{"compound": "BiSbO5", "space_group": "P2_12_12_1, #19", "method": "r2SCAN meta-GGA", "lattice thermal conductivity along the most conductive direction at room temperature (BTE, r2SCAN) [W/m-K]": 2.59}
{"compound": "LiInTeS", "space_group": "I2_12_12_1, #24", "method": "r2SCAN+rVV10", "magnetic moment per atom [μ_B/atom]": 0.0}
{"compound": "Hg3TeSe2", "space_group": "Cc, #9", "method": "Boltzmann equation in r2SCAN+rVV10", "mean fractional phonon linewidth at room temperature from r²SCAN Boltzmann transport calculations [%]": 22.06}
{"compound": "Y3AlO6 (yttrium aluminum oxide)", "space_group": "Pnnm, #58", "system": "(011) facet", "method": "r2SCAN meta-GGA", "ionisation energy [eV]": 5.7}
{"compound": "Ca2Ti3O8 (calcium titanium oxide)", "space_group": "C2/m, #12", "system": "temperature: 300, grain: 20", "method": "Boltzmann equation in PET-MAD, on a structure that the potential relaxed and DFT didn't", "MLIP-BTE fraction of phonon thermal conductivity arising from intermode tunneling at room temperature [%]": 24.77, "four-phonon scattering fraction for heat-carrying phonons at room temperature (BTE, MLIP) [%]": 16.3, "phonon mean free path at 50% cumulative lattice thermal conductivity at room temperature (BTE, machine-learning potential) [nm]": 9.9, "MLIP lattice thermal conductivity in the a direction at room temperature from the phonon BTE [W/m-K]": 2.83, "κ_lat along the b axis at room temperature from the phonon Boltzmann equation with a machine-learned potential [W/m-K]": 3.64, "κph ∥ c (300 K, BTE, ML potential) [W/m-K]": 3.87}
{"compound": "BaTeO4", "space_group": "Pbcn", "method": "r2SCAN meta-GGA", "theoretical electronic band gap [eV]": 3.1}
{"compound": "h-terbium indate", "method": "HSE06 hybrid DFT", "theoretical density [g/cm3]": 7.58, "formation energy ΔEcp relative to the most competing phases [meV per atom]": -7}
{"compound": "Zn2TeS", "space_group": "P-4m2, #115", "method": "r2SCAN+rVV10", "energy separation to the next conduction band at the CBM [eV]": 1.63, "minimum splitting between the top two valence bands near the VBM [eV]": 0.00, "smallest principal effective mass of holes [m₀]": 0.37, "largest principal effective mass of holes [m₀]": 0.76, "abs(Ev↑ − Ev↓) [eV]": 0.00, "energy separation between the highest and second-highest valence bands at the VBM k-point [eV]": 0.00}
{"compound": "YCo2B2 (yttrium cobalt boride)", "space_group": "I4/mmm, #139", "method": "r2SCAN meta-GGA", "formation energy [eV per atom]": -0.5}
{"compound": "HfTiO4", "space_group": "P2/c", "system": "no spin", "lab value": "HfTiO4 (Pbcn): density 7.21 g/cm³", "method": "r2SCAN+U", "theoretical density [g/cm3]": 7.23}
{"compound": "Sr2RuTaO6", "space_group": "P21/c", "method": "r2SCAN meta-GGA", "theoretical smallest direct band-gap energy Eg,dir [eV]": 0.26}
{"compound": "YB6 (yttrium hexaboride)", "space_group": "Pm-3m, #221", "lab value": "density 3.67 g/cm³ (CaB6 type)", "method": "r2SCAN meta-GGA", "theoretical density [g/cm3]": 3.73, "formation energy ΔEcp relative to the most competing phases [meV per atom]": 14, "cohesive energy [eV per atom]": 6.34, "density of states at the Fermi energy [per eV per atom]": 0.11}
{"compound": "Al2GeSe", "space_group": "P-4m2, #115", "method": "G0W0@r2SCAN, with spin-orbit coupling where it matters, at 300 K", "valence-band density of states mass from G₀W₀ [m₀]": 0.67}
{"compound": "Hf2NbIn", "space_group": "P4/mmm", "method": "r2SCAN+rVV10", "magnetic moment per atom [μ_B/atom]": 0.0}
{"compound": "Bi2MnPdO6 (bismuth manganese palladium oxide)", "space_group": "C2/c, #15", "method": "Boltzmann equation in r2SCAN+U", "remark": "without scattering by spins", "lattice thermal conductivity anisotropy κ_max/κ_min at room temperature (r2SCAN+U, BTE)": 1.18, "r2SCAN+U BTE phonon thermal conductivity κph in the direction of poorest heat conduction at room temperature [W/m-K]": 2.49, "average lattice thermal conductivity at room temperature (r2SCAN+U) [W/m-K]": 2.72}
{"compound": "Bi4In2Se9 (bismuth indium selenide)", "space_group": "P-3c1, #165", "method": "HSE06+D3", "formation energy [eV per atom]": -0.4}
{"compound": "BaLa2Te3", "space_group": "P-3m1", "method": "derived from Eliashberg theory (on r2SCAN's linear response, with PBEsol's spin-orbit correction)", "depairing critical current density in the clean limit [MA/cm²]": 0.00}
{"compound": "Mg2Ga2Se4S", "space_group": "P-3m1", "method": "rev-vdW-DF2", "theoretical smallest direct band-gap energy Eg,dir [eV]": 0.51}
{"compound": "AgZn2GaTe4 (silver zinc gallium telluride)", "space_group": "Cm, #8", "method": "r2SCAN+rVV10", "B0 [GPa]": 48}
{"compound": "Au2HfIn", "space_group": "Fm-3m", "system": "(110) surface", "method": "r2SCAN meta-GGA", "surface energy [J m-2]": 1.1}
{"compound": "Ag2HgGeS4", "space_group": "I-42m, #121", "method": "HSE06 hybrid DFT", "formation energy [eV per atom]": -0.3}
{"compound": "Li2ErCuBr6 (lithium erbium copper bromide)", "space_group": "C2, #5", "method": "r2SCAN+rVV10", "rigidity modulus [GPa]": 10, "elastic modulus (E) [GPa]": 26}
{"compound": "Fe2NiB", "space_group": "Pnma", "system": "(111) surface", "method": "r2SCAN meta-GGA", "electron work function [eV]": 4.2}
{"compound": "ZrOSe", "space_group": "P213", "method": "DD-RSH-CAM with spin-orbit coupling", "theoretical electronic band gap [eV]": 3.0}
{"compound": "Hf3TiC4", "space_group": "R-3m", "method": "r2SCAN meta-GGA", "magnetic moment per atom [μ_B/atom]": 0.0}
{"compound": "Hf2MoSi2", "space_group": "P4/mbm", "method": "r2SCAN meta-GGA", "average volume per atom [Å3/atom]": 17}
{"compound": "Ta2Al4C5 (tantalum aluminum carbide)", "space_group": "R-3m, #166", "method": "r2SCAN+rVV10", "theoretical density [g/cm3]": 7.17, "formation energy ΔEcp relative to the most competing phases [meV per atom]": 45, "cohesive energy [eV per atom]": 6.73, "density of states at the Fermi energy [per eV per atom]": 0.13}
{"compound": "CaPd2Si (calcium palladium silicide)", "space_group": "Pnma, #62", "method": "r2SCAN, at 300 K with vibrations", "phonon-corrected volume V at room temperature from the r2SCAN meta-GGA [Å3/atom]": 17.90}
{"compound": "schafarzikite-type MgSb2O4", "method": "r2SCAN meta-GGA", "B0 [GPa]": 57}
{"compound": "Pd5Se2 (palladium selenide)", "space_group": "C2/c, #15", "method": "r2SCAN meta-GGA", "theoretical density [g/cm3]": 9.96, "formation energy ΔEcp relative to the most competing phases [meV per atom]": 38, "cohesive energy [eV per atom]": 3.85, "density of states at the Fermi energy [per eV per atom]": 0.53}
{"compound": "Ca2MgSi2O7", "space_group": "P-421m", "lab value": "formation enthalpy -926.2 kcal/mol (akermanite, 298 K)", "method": "r2SCAN meta-GGA", "formation energy [eV per atom]": -3.2}
{"compound": "K2MoO4 (potassium molybdate)", "space_group": "C2/m, #12", "lab value": "volume 18.21 Å³/atom (diffraction)", "method": "r2SCAN meta-GGA", "average volume per atom [Å3/atom]": 18}